crystal & symmetry & system & theory & remark & result & expt. \\
\hline
SiGe & Cm & - & DFT (PBEsol) & - & distance from germanium to the closest atom in its first coordination shell 2.405 Å; longest Ge–X distance (X = first-shell neighbor) 2.459 Å & - \\
NaBiZr2O6 & P4/mmm & - & WC & - & theoretical energy band gap 1.8 eV & - \\
CdZn$_2$S$_3$ & #156 & +2.4% biaxial strain in the (0001) plane, other dimensions held & GW (G0W0 from PBEsol) & - & theoretical direct gap E$_g$,dir 2.069 eV & - \\
CdFeO2 & P4/mmm & - & rev-vdW-DF2 & - & cell volume per atom 12 Å³ per atom & - \\
Sr2Cl2BrI & R3m & +1.2% biaxial strain in the (0001) plane & DFT (PBE) & - & cell volume per atom 36 Å³ per atom & - \\
Ca$_2$SiN$_2$Cl$_2$ & #12 & at 2 GPa & DFT (r2SCAN) & - & G$_{VRH}$ 20.69 GPa; Hill Young's modulus E$_H$ 55.35 GPa & - \\
ordered Mg$_{0.375}$Zn$_{0.625}$Te & #6 & - & DFT (r2SCAN) & - & cell volume per atom 30 Å³ per atom & - \\
ordered Hf$_{0.75}$Ti$_{0.25}$N & #65 & - & PET-MAD-S 1.6 (machine-learned potential) & - & compression modulus 230 GPa & - \\
ordered Ge$_{1.5}$Si$_{1.5}$N$_4$ & #5 & -3% uniaxial strain along [001] & DFT (PBEsol) & - & longest Ge–X distance (X = first-shell neighbor) 1.861 Å; average transverse strain 1.059 % & - \\
HfTiMo2Si4 & Pmm2 & - & SevenNet-0 (machine-learned potential) & doubtful: it relaxed to a cell whose proportions differ from the given one's by over 8% & cell volume per atom 16 Å³ per atom & - \\
BaAlSiH & #156 & -1% biaxial strain in the (0001) plane & LDA (VWN) & - & electron band mass 0.29 m₀ & - \\
MgMoO$_4$ & #141 & - & DFT (PBEsol) & - & E$_{form}$ -2.3 eV per atom & MgMoO4 (C2/m): formation enthalpy = -329.9 kcal/mol, or -2.384 eV/atom (298 K) \\
wurtzite ZnS & - & -3.6% biaxial strain in the (11-20) plane & DFT (r2SCAN) & - & theoretical direct gap E$_g$,dir 2.705 eV & unstrained ZnS (2H, P63mc): band gap = 3.91 eV (2 K, gap at Gamma) \\
C$_3$Si & #115 & - & GFN1-xTB (tight binding) & - & cell volume per atom 8 Å³ per atom & - \\
AlGaS$_3$ & #155 & - & MACE-MPA-0 (machine-learned potential) & - & elastic constant C$_{44}$ 25.06 GPa; ν$_{VRH}$ 0.336; longitudinal sound velocity v$_l$ (polycrystalline) 6.220 km s⁻¹; transverse wave speed c$_T$ in a polycrystalline solid 3.094 km s⁻¹; Debye temperature from elastic constants 392.8 K & - \\
GeS & #225 & - & rVV10 & - & cell volume per atom 21 Å³ per atom & GeS (Pnma): volume = 20.54 Å³/atom (diffraction) \\
altaite (PbTe) & - & - & DFT (PBEsol) & - & theoretical direct gap E$_g$,dir 0.592 eV & smallest direct gap = 0.32 eV (rocksalt, 300 K, direct) \\
Heusler VFe$_2$Al & - & - & HSEsol & - & theoretical energy band gap 1.2 eV & - \\
AlB3N3P & Cm & - & MS2 & - & theoretical energy band gap 1.0 eV & - \\
Sc$_5$AlN$_6$ & #156 & on the lattice of In5AlN6 & DFT (PBEsol) & - & directionally averaged hole effective mass (harmonic mean) 8.430 m₀ & - \\
MgPbO$_2$ & - & free-standing 2D crystal & DFT (PBE) & doubtful & ionization potential (IP) 4.7 eV & - \\
Br2InP2V & P-6m2, no. 187 & +1% biaxial strain in the (0001) plane, other dimensions held & DFT (LDA) & - & density of states within about 0.2 eV of the Fermi energy 0.591 states/eV per atom; energy difference ΔE with respect to the unstrained lattice 1.875 meV/atom; direction-averaged in-plane stress σ$_{ip}$ (positive for tension) 1.339 GPa & - \\
GaYBN$_3$ & #63 & - & rev-vdW-DF2 & - & D$_{calc}$ 5.112 g/cm³; average distance from each atom to its closest neighbor 1.746 Å; lattice parameter a 2.996 Å; b 18.20 Å; lattice parameter c 5.037 Å; mean distance between the yttrium site and the 3 closest atoms 2.205 Å & - \\
wurtzite AlAs & #186 & - & PBEsol+D3 & - & cell volume per atom 23 Å³ per atom & AlAs (F-43m): volume = 22.67 Å³/atom (diffraction) \\